Computed values

Compound, Symmetry, Method, Volume per atom [Å^3/atom], measured
SrCoRh2O6, P312, r2SCAN+U, 13.4, -
BiSb, R3m, r2SCAN+D4, 33.4, -
Fe4F13, P4/mmm, r2SCAN+U, 13.3, -
LiTcPt2, P-6m2, r²SCAN, 14.3, -
PdHgSn, F-43m, r²SCAN, 22.2, -
Sr2NiRhO6, Fm-3m, r²SCAN, 11.9, -
Ag2HgP2, Cmcm, r2SCAN+rVV10, 21.3, -
Nb3Au, Pm-3n, r²SCAN, 17.8, volume = 17.56 Å³/atom (diffraction)
MgNiTi2O6, R-3, r2SCAN+U, 10.2, -
Mn2Th4Sb3N4, I4/mmm, r²SCAN, 21.9, -
CuAlTeSe, Pnma, GGA-PBE, 28.2, -
K3VO4, P-1, r²SCAN, 17.8, K3VO4 (I-42m): volume = 17.82 Å³/atom (diffraction)